Computed values

With QSGW with the vertex, we obtain for ZnSe (zinc selenide) a vertex-corrected QSGW band gap of 3.03 eV and a smallest direct gap in vertex-corrected quasiparticle self-consistent GW of 3.03 eV. As measured, it has a band gap of 2.67 eV (300 K, direct) and a band gap of 2.67 eV (zincblende).
With r2SCAN, we obtain for Ca3Gd10Zr3S24 in P2/m (remark: the magnetic order is undecided) a net magnetic moment μ of 0.00 μB per atom.
With r2SCAN, we obtain for the (113) surface of ThRu2P2 in Pnma a specific surface energy of 1.63 J/m^2.
With PBEsol, we obtain for Ga2O3 in Pnma a G of 74 GPa and a modulus of elasticity of 193 GPa. In experiments on Ga2O3 (β, C2/m), the shear modulus is 88 GPa (Voigt average from measured single-crystal stiffnesses) and the Young's modulus is 228 GPa (298 K, Voigt average of measured single-crystal stiffnesses).
With HSE06, we obtain for Ta2O5 in C2 a calculated bandgap energy of 3.80 eV. Experimentally, Ta2O5 (phase not stated) has a band gap of 4.0 eV.
With r2SCAN, we obtain for TiAl3 (titanium trialuminide) in I4/mmm a volume of 15.6 Å^3/atom.
With r2SCAN, we obtain for MgPdUO6 in P312 a net magnetic moment μ of 0.00 μB per atom.
Calculations on Al3VN4 in P6_3/mmc with r2SCAN yield an E_form of -1.41 eV/atom.
Calculations on Pt2Sb3Te in Pc with r2SCAN+rVV10 yield a bulk modulus of 114 GPa.
Calculations on the neutral nitrogen vacancy in Ti4SiN3 in P6_3/mmc with r2SCAN yield a change in total supercell magnetisation on introducing a vacancy of 0.00 Bohr magnetons.
With r2SCAN, we obtain for ordered Zr2Se0.5S0.5 in P4mm (remark: the magnetic order is undecided) a net magnetic moment μ of 0.00 μB per atom.
With r2SCAN, we obtain for LiMg3AlTe5 in C222 a net magnetic moment μ of 0.00 μB per atom.
With r2SCAN, we obtain for Al5Si18C20PN4 in Pm a D_calc of 3.23 g/cm³, a decomposition energy ΔE_d (compound minus competing phases) of 48 meV/atom and a crystal binding energy relative to isolated atoms of 6.25 eV/atom.
With r2SCAN, we obtain for the MgZn2Be3S6 (100) surface in Pna2_1 a specific surface energy of 0.55 J/m^2.
With r2SCAN, we obtain for SrPd2As2 in I4/mmm a D_calc of 7.46 g/cm³, a decomposition energy ΔE_d (compound minus competing phases) of 3 meV/atom, a crystal binding energy relative to isolated atoms of 3.98 eV/atom and an electronic density of states at the Fermi level N(E_F) of 0.37 per eV per atom.
Calculations on the (130) surface of Ac2SnO in Cmcm with r2SCAN yield an electron work function of 3.26 eV.
Calculations on Ba4Bi2Te in I-42d with HSE06 yield a calculated E_g^dir of 1.45 eV and a calculated band-gap energy (incl. SOC) of 0.95 eV.
Calculations on SnGe2S3 in Pmn2_1 with r2SCAN+rVV10 yield a calculated E_g^dir of 1.15 eV.
With r2SCAN+U, we obtain for Ni(IO3)2 (nickel iodate) in Pa-3 an E_form of -0.60 eV/atom. When Ni(IO3)2 (phase not stated) is measured, the formation enthalpy is -124.5 kcal/mol, or -0.5999 eV/atom (298 K).
With r2SCAN, we obtain for the KHg4Ga5Se6S6 (110) surface in P1 a specific surface energy of 0.38 J/m^2.
Calculations on the YNi2 (10-12) surface in P6/mmm (treated as non-magnetic) with LDA yield an electron work function of 3.77 eV.
Calculations on K16Mg15AlTe16SCl15 in P1 with r2SCAN+rVV10 yield an E_form of -1.61 eV/atom.
Calculations on LiInSeS in Pmc21 with r2SCAN yield a calculated bandgap energy of 2.20 eV.
With r2SCAN, we obtain for the ZrVZn4 (10-12) surface in P6_3mc a specific surface energy of 1.81 J/m^2.
With r2SCAN, we obtain for CuAu-I-type platinum manganese a maximum atomic magnetic moment μ_max of 4.04 Bohr magnetons, a magnetization of 0.00 T, an abs(P(E_F)) of 0.00 % and a lowest energy among non-FM spin configurations, referenced to FM of -185 meV per magnetic atom. As measured, it has an ordered moment of 4.3 μB (for Mn, at room temperature).
Calculations on Sc3AsSe3 in I4_132 with r2SCAN+rVV10 yield a D_calc of 4.62 g/cm³, a decomposition energy ΔE_d (compound minus competing phases) of 8 meV/atom and a crystal binding energy relative to isolated atoms of 5.27 eV/atom.
With r2SCAN+rVV10, we obtain for Cu3Al5As2Se6 in I-43m a G of 34 GPa and a modulus of elasticity of 89 GPa.
With r2SCAN+rVV10, we obtain for the LiPd2ScTe2 (110) surface in P-4m2 a specific surface energy of 0.93 J/m^2.
Calculations on Ba2GeSiBN in Imm2 with r2SCAN+rVV10 yield a calculated bandgap energy of 0.00 eV.
Calculations on Ta2Sb in P4/nmm with r2SCAN+rVV10 yield a bulk modulus of 68 GPa.
Calculations on FeNi2Te in Cmcm with r2SCAN yield a volume of 15.3 Å^3/atom.
Calculations on the BaCu2O4 (101) surface in Imma with r2SCAN yield a semilocal ionization energy of 6.03 eV and a CBM depth below vacuum (semi-local functional) of 4.79 eV.